V3AlBi (R3m), no spin | r2SCAN+rVV10 | theoretical band gap 0.00 eV
ScBeCF (P6_3mc, #186) | HSE06 | theoretical band gap 3.22 eV
titania (P3_121, #152) | DD-r2SCANH | theoretical band gap 6.68 eV [measured: TiO2 (anatase, I41/amd): band gap 3.2 eV (bulk value)]
Cu4VO4 (P21/m) | HSE06 | theoretical band gap 2.12 eV
copper metasilicate (Pbcn, #60) | r2SCAN+U | theoretical band gap 2.20 eV [measured: CuSiO3 (dehydrated dioptase, R-3): band gap 3.52 eV (powder, 300 K, UV-VIS reflectance)]
Na2NbSe3 (P6_3/mcm, #193) | r2SCAN+rVV10 | theoretical band gap 0.07 eV
TiW3Si2 (Pmn21) | r2SCAN | theoretical band gap 0.00 eV
W2Te3 (P-31c, #163) | r2SCAN+rVV10 | theoretical band gap 0.00 eV
Sn4As2Se (I4/mmm) | r2SCAN+rVV10 | theoretical band gap 0.00 eV
BiB4N4 (P2_1/c, #14) | HSE06 | theoretical band gap 0.09 eV
Au2SnMoS6 (Imm2) | r2SCAN+rVV10 | theoretical band gap 0.21 eV
WAlCN (P63mc) | HSE06 | theoretical band gap 0.90 eV
spinel Y2MgS4 (Fd-3m) | DD-RSH-CAM with spin-orbit coupling | theoretical band gap 3.41 eV [measured: Y2MgS4 (monoclinic): band gap 2.38 eV]
MgCdZn2O4 (I-42m, #121) | HSE06 | theoretical band gap 2.48 eV
TiGeRuO6 (P-1) | r2SCAN | theoretical band gap 0.77 eV
PdTiS2 (P2_1/m, #11) | r2SCAN+rVV10 | theoretical band gap 0.39 eV
FeCoAl3 (R3m, #160) | r2SCAN | theoretical band gap 0.00 eV
ZnGa(CN2)N (P3m1, #156) | r2SCAN+rVV10 | theoretical band gap 2.69 eV
stannite Cu2HgSiTe4 | r2SCAN+rVV10 | theoretical band gap 0.29 eV
GaSnTaS5 (P2_1/c, #14) | r2SCAN+rVV10 | theoretical band gap 0.86 eV
Li2PtTeSe5 (P2_1/c, #14), treated as non-magnetic | r2SCAN | theoretical band gap 0.30 eV
bismuth chromite (Pnma, #62) | r2SCAN+U | theoretical band gap 2.42 eV [measured: BiCrO3 (monoclinic distorted perovskite, C2/c): band gap 1.4 eV (powder, soft X-ray emission and absorption)]
La3Ga2P (Cmmm, #65) | SCAN | theoretical band gap 0.00 eV
Zr5TiN2 (P2/m, #10) | r2SCAN | theoretical band gap 0.00 eV
Zn4HfN4 (Cmcm, #63) | r2SCAN | theoretical band gap 1.15 eV
AgAsSe3 (Pc, #7), treated as non-magnetic | r2SCAN+rVV10 | theoretical band gap 0.89 eV
Fe2HfO5 (Cmcm, #63) | HSE06 | theoretical band gap 3.78 eV
PdB (C2/m, #12) | r2SCAN | theoretical band gap 0.00 eV
AuAlWO6 (Pmma, #51) | r2SCAN | theoretical band gap 1.74 eV
Y2Co2O7 (Fd-3m) | r2SCAN+U | theoretical band gap 0.98 eV
Pb3CdZn2O6(OH)6 (Pnc2, #30) | r2SCAN+rVV10 | theoretical band gap 0.52 eV
SrCuRuO5 (C2/c, #15) | HSE06 | theoretical band gap 1.83 eV